At the PBEsol level, Sr<sub>2</sub>SeS (P4/mmm, no. 123) shows an isotropic shear modulus μ (Hill approximation) of 31.67 GPa, an E<sub>Hill</sub> of 78.14 GPa, a frequency of the highest optical mode at Γ in the computed cell of 184.2 cm^-1, a ΔE<sub>mix</sub> vs. Fm-3m SrS and Fm-3m SrSe of 14.24 meV per atom, a ν (Hill average) of 0.234 and a longitudinal wave speed c<sub>L</sub> in a polycrystal of 4.659 km s⁻¹.

At the PET-OMAD-S (machine-learned potential) level, PbFI (P4/nmm) shows an isotropic shear modulus μ (Hill approximation) of 8.21 GPa, an E<sub>Hill</sub> of 20.73 GPa, a c<sub>11</sub> of 49.69 GPa, a c<sub>12</sub> of 14.32 GPa, a c<sub>13</sub> of 6.08 GPa and a c<sub>33</sub> of 11.86 GPa.

According to SevenNet-0 (machine-learned potential), Ru<sub>2</sub>AlSi (P4/mmm, no. 123) (superlattice with 1/1 periodicity) has an isotropic shear modulus μ (Hill approximation) of 68.65 GPa, an E<sub>Hill</sub> of 188.2 GPa, a ν (Hill average) of 0.370, a longitudinal wave speed c<sub>L</sub> in a polycrystal of 6.371 km s⁻¹, a polycrystalline transverse sound velocity of 2.890 km s⁻¹ and an elastic Debye temperature θ<sub>D</sub> of 412.7 K.

At the PET-OMAD-S (machine-learned potential) level, hcp Os shows an isotropic shear modulus μ (Hill approximation) of 238.3 GPa, an E<sub>Hill</sub> of 592.3 GPa, a c<sub>11</sub> of 709.8 GPa, a c<sub>12</sub> of 232.8 GPa, a c<sub>13</sub> of 191.1 GPa and a c<sub>33</sub> of 808.1 GPa. When it is measured, the shear modulus is 275.2 GPa (single crystal, Hill average of measured single-crystal constants), the Young's modulus is 620 GPa (hexagonal, 298 K), the C11 is 749.5 GPa (single crystal, 300 K), the C12 is 229.9 GPa (single crystal, 300 K), the C13 is 217.8 GPa (single crystal, 300 K) and the C33 is 819.9 GPa (single crystal, 300 K).

At the PBEsol level, GeSi3 (P3m1) (-1.5% uniaxial strain along [0001]) shows an isotropic shear modulus μ (Hill approximation) of 59.04 GPa, an E<sub>Hill</sub> of 145.8 GPa, a c<sub>11</sub> of 179.8 GPa, a c<sub>12</sub> of 52.62 GPa and a c<sub>13</sub> of 37.52 GPa.

At the PET-OMAD-S (machine-learned potential) level, LiMgRhSn (F-43m, no. 216) shows an isotropic shear modulus μ (Hill approximation) of 42.46 GPa, an E<sub>Hill</sub> of 110.3 GPa, a c<sub>11</sub> of 117.7 GPa, a c<sub>12</sub> of 78.56 GPa, a c<sub>44</sub> of 70.89 GPa and a ν (Hill average) of 0.299.

At the PBE level, HfSiC2 (P-4m2) shows an isotropic shear modulus μ (Hill approximation) of 48.31 GPa, an E<sub>Hill</sub> of 132.6 GPa, a c<sub>11</sub> of 325.4 GPa, a c<sub>12</sub> of 61.27 GPa, a c<sub>13</sub> of 125.8 GPa and a c<sub>33</sub> of 286.2 GPa.

At the PBEsol level, KF (Fm-3m, no. 225) shows an isotropic shear modulus μ (Hill approximation) of 18.43 GPa, an E<sub>Hill</sub> of 46.95 GPa, a c<sub>11</sub> of 73.31 GPa, a c<sub>12</sub> of 15.16 GPa and a c<sub>44</sub> of 13.47 GPa. As measured, it has a shear modulus of 16.4 GPa (single crystal, Voigt-Reuss-Hill average of single-crystal constants), a Young's modulus of 41 GPa, a C11 of 65.6 GPa (NaCl type, single crystal, 298 K), a C12 of 15.2 GPa (cubic, single crystal, 295 K) and a C44 of 12.5 GPa (cubic, single crystal, 298 K).